First-principles data

When a neutral Ge vacancy (site 2 of 2) in Si2CGe (Pm) (32-atom cell) is calculated with GFN1-xTB (tight binding), the DOS near EF (about ±0.4 eV) is 0.231 states/eV per atom.
We ran PBEsol on Hg4Zn2S3Te3 (Pm, no. 6) and found that its E_form is -0.2 eV/atom.
We ran LDA on a 2D form of TaSnS2Se2 (P2/m, no. 10) (1 layer) and found that its E_vac − EF is 5.6 eV.
When the point defect Hf_{Be} (q = 0) (site 2 of 3) in ordered Be5Hf0.5Zr0.5 (P6/mmm, no. 191) (36-atom cell) is calculated with PBEsol, the DOS near EF (about ±0.4 eV) is 0.278 states/eV per atom.
When the point defect v_{O} (q = 0) (next to 2 Nb and 1 Ti) in Ti2NbVO8 (P1, no. 1) (36-atom cell) is calculated with LDA, the mean outward relaxation of the nearest neighbours around the defect is -0.031 Å and the greatest distance moved by any host atom is 0.154 Å.
When a (110) film of MgO (about 8 Å thick, with Cu for the outermost Mg) is calculated with PBE, the E_vac − EF is 5.5 eV.
When C3Si(11-20) surface (R3m, no. 160) (5.7 Å film) is calculated with PBE, the calculated band gap is 0.5 eV.
When the point defect As_{Si} (11-fold site) in Fe3Al2Si3 (P-1, no. 2) (1 in 12) is calculated with PBEsol, the ΔE_sub is 1.2 eV.
We ran PBE on S substituting for N (next to 2 Al and 4 Ga) in Al2GaN3 (I4/mmm) (1 in 15) and found that its calculated widest DOS gap near the Fermi level EF is 1.695 eV and its calculated E_gap (HOMO-LUMO) is 0.000 eV. Experimentally, Al2GaN3 (alloy, P63mc) has a band gap of 4.87 eV (film, optical transmittance and reflectance).
When H-LaBO3(010) surface (10.3 Å film) is calculated with HSE06+D3(BJ), the calculated band gap is 5.5 eV.
We ran rev-vdW-DF2 on a sheet of α-GeSe (Pnma) (1 layer) and found that its conduction band minimum below the vacuum level is 3.5 eV. When GeSe (Pnma) is measured, the electron affinity is 4.27 eV (ionisation energy less the band gap).
We ran PBE on Sr3Hg2 (P4/mbm) and found that its lattice constant a is 9.112 Å, its cell parameter along the c axis is 4.492 Å, its crystal density is 5.912 g/cm^3, its average nearest-neighbor distance ⟨dNN⟩ is 3.465 Å and its shortest interatomic distance is 3.454 Å. Measurements on Sr3Hg2 (P4/mbm) find a = 8.883, c = 4.553 Å (U3Si2 type).
We ran r²SCAN on the point defect Bi_{Se} in a sheet of WSSe (25% Bi) and found that its total spin magnetic moment of the cell is 1 μ_B and its largest local spin magnetic moment μ_spin is 0.152 μ_B.
When ordered Cd0.4Zn0.6Se0.4Te0.6 (R3m, no. 160) is calculated with MACE-MPA-0 (machine-learned potential) (remark: without LO-TO splitting), the maximum zone-center phonon frequency (no LO-TO splitting) is 210 1/cm.
We ran PET-MAD-S 1.6+D3(BJ) (machine-learned potential) on the (11-20) surface of GaAl3P3As (R3m) (9.7 Å film) and found that its surface energy γ is 1.1 J/m^2.
We ran PBEsol on B2 RbCl and found that its V/N is 29 Å³/atom. As measured, RbCl (Fm-3m) has a volume of 35.63 Å³/atom (diffraction).
We ran PET-OMAD-S (machine-learned potential) on ordered YSc0.5In0.5Al4N6 (Cm, no. 8) and found that its V/N is 12 Å³/atom.
We ran r²SCAN on EuAl4 (I4/mmm) (remark: doubtful: it includes the strain energy of another functional's geometry) and found that its E_form is -0.3 eV/atom.
We ran r²SCAN on the (0001) surface of MoAlSi (P3212) (4.4 Å film) (remark: doubtful) and found that its E_vac − EF is 4.3 eV.
We ran HSE06@PBE on a 2D form of AlOCl (Pmmn, no. 59) (2 layers) and found that its conduction band minimum below the vacuum level is 1.4 eV.
When the point defect V_{Li} (q = 0) (next to 4 Ag and 4 Li) in Li2AgAl (F-43m, no. 216) (32-atom cell, from the pure elements) is calculated with PBEsol (remark: doubtful), the energy of formation is 1.4 eV.
We ran SevenNet-l3i5 (machine-learned potential) on the point defect V_{Ge} (q = 0) (site 1 of 2) in 4H-Ge (32-atom cell, from the pure elements) and found that its energy of formation is 1.5 eV.
When LiAgTa2Te6 (C2/m, no. 12) is calculated with PBEsol, the average distance between Ta and its 8 nearest neighbours is 2.891 Å.
When the point defect Se_{S} (q = 0) in ordered ZnS0.8Se0.2 (I-4, no. 82) (30-atom cell) is calculated with HSE06@PBE, the calculated widest DOS gap near the Fermi level EF is 2.871 eV and the calculated E_gap (HOMO-LUMO) is 2.871 eV.